FeCo in Fd-3m by r2SCAN => net magnetization 2.3 μB/atom [experiment: Fe0.5Co0.5 (Pm-3m): saturation moment per atom = 2.42 μB (magnetization)]
2-MnP4 in P-1 by r2SCAN => average volume of manganese atoms by Bader partitioning 10.0 Å³, average volume of phosphorus atoms by Bader partitioning 15.6 Å³
Rb3Nd2SmO6 in C2/m by HSE06 (remark: 4f levels left out) => computed smallest direct gap 4.93 eV
Sc5Rh4Zn in P4/mmm by r2SCAN => average volume of scandium atoms by Bader partitioning 10.5 Å³, average volume of rhodium atoms by Bader partitioning 23.6 Å³, average volume of zinc atoms by Bader partitioning 22.4 Å³
Cs3CeSc2S6 in C2/m by r2SCAN+rVV10 => cesium 5p occupation number per atom 5.9, centre of gravity of the occupied Cs 5p states with respect to the top of the valence band -10.08 eV, cerium 5d occupation number per atom 1.8, cerium 4f occupation number per atom 1.2, centre of gravity of the occupied Ce 4f states with respect to the top of the valence band -0.32 eV, scandium 3d occupation number per atom 1.5
LaNiRhIn2 in P4/nmm by r2SCAN => V/N 21 Å^3/atom
WMo3Se4S4 in P-6m2 by r2SCAN+rVV10 => electron density-of-states effective mass 2.0 mₑ, effective density of states for electrons at T = 300 K 6.9e+19 per cm³, splitting between the lowest and second-lowest conduction bands 0.00 eV, hole effective mass 0.99 mₑ, mh* (DOS) 0.99 mₑ, effective DOS Nv (T = 300 K) 2.5e+19 per cm³
CdPoI in C2/m by r2SCAN+rVV10 => effective electron mass at 15° to the [101] direction 0.15 mₑ, conduction-band effective mass along b 0.23 mₑ, effective electron mass at 12° to the [10−1] direction 0.39 mₑ